Calculated properties

Q: What does PBEsol give for gallium on the silicon site (GaSi) (6-fold site) in Ge3Si3N8 (R-3m) (1 in every 6 substituted)?
A: The a-axis length is 5.699 Å, the length of lattice vector c is 13.89 Å, the ⟨d⟩ from the doped site to its 6 NNs is 2.033 Å and the relative change in volume per atom is 1.984 %.

Task: estimate the r²SCAN result for SnSi2Ge3 (Cm).
Answer: heat of formation 0.1 eV per atom

Task: estimate the PET-MAD-S 1.6 (machine-learned potential) result for a neutral boron interstitial defect (B(i)) in Zr3CN2 (P-3m1) (24-site supercell, all Δμ = 0 relative to the elemental phases).
Answer: defect formation energy 3.7 eV

Task: estimate the SevenNet-0 (machine-learned potential) result for Cu2NiSn(010) (P21/m) (slab thickness = 8.6 Å).
Answer: E_surf 0.9 J m⁻²

Q: What does PBEsol give for the (110) surface of zinc-blende MgSe (F-43m) (6.3 Å film)?
A: The E_surf is 0.5 J m⁻².

Task: estimate the PBE+D3(BJ) result for an ultrathin sheet of CdCl2-type NiCl2 (R-3m) (2L).
Answer: highest spin moment of any atom 1.473 μ_B

Task: estimate the HSE06@PBE result for PbSe (Cmcm).
Answer: calculated minimum direct band gap 1.149 eV
As measured, PbSe (rocksalt, Fm-3m) has a smallest direct gap of 0.29 eV (300 K, direct).

Q: What does PBEsol0 give for MgZn4O5 (C2/m)?
A: The calculated largest eigenvalue gap in the neighborhood of the Fermi level is 3.856 eV and the calculated ε(lowest unoccupied) − ε(highest occupied) is 3.856 eV.
As measured, Mg0.2Zn0.8O (wurtzite, P63mc) has a band gap of 3.58 eV (film, 300 K, UV-Vis transmittance and reflectance).

Task: estimate the PBE+D3(BJ) result for an ultrathin sheet of rhombohedral Sb2Se3 (1 ML).
Answer: heat of formation -0.2 eV per atom

Q: What does CHGNet 0.3.0 (machine-learned potential) give for InAl2Sb3 (P3m1)?
A: The mean atomic volume is 32 A^3/atom.

Task: estimate the PBE+U result for the (100) surface of Li2VAlO4 (Pmmn) (10.1 Å film) (remark: doubtful: it includes the strain energy of another functional's geometry).
Answer: E_surf 0.6 J m⁻²

Task: estimate the EAM (force field) result for AlFeCoNi (I4/mmm).
Answer: transverse wave speed c_T in a polycrystalline solid 2.882 km s⁻¹ and elastic Debye temperature θ_D 417.3 K

Q: What does SevenNet-0 (machine-learned potential) give for neutral interstitial scandium (Sc(i)) in Sc2InGaO6 (R3) (40-site supercell, all Δμ = 0 relative to the elemental phases)?
A: The defect formation energy is 0.3 eV.

Task: estimate the r²SCAN result for FeTeS (Pmn21).
Answer: CBM effective mass 0.44 m_0

Q: What does PBE give for ZrTiSi2(010) (Pmc21) (slab thickness = 10.4 Å)?
A: The average nearest-neighbor distance ⟨d_NN⟩ is 2.527 Å, the separation of the film's two opposite outermost atomic planes is 9.336 Å and the shortest nearest-neighbor distance is 2.391 Å.

Task: estimate the RPBE result for RuNiAl2(110) (P4/mmm) (slab thickness = 8.4 Å) (remark: doubtful: it includes the strain energy of another functional's geometry).
Answer: E_surf 1.7 J m⁻²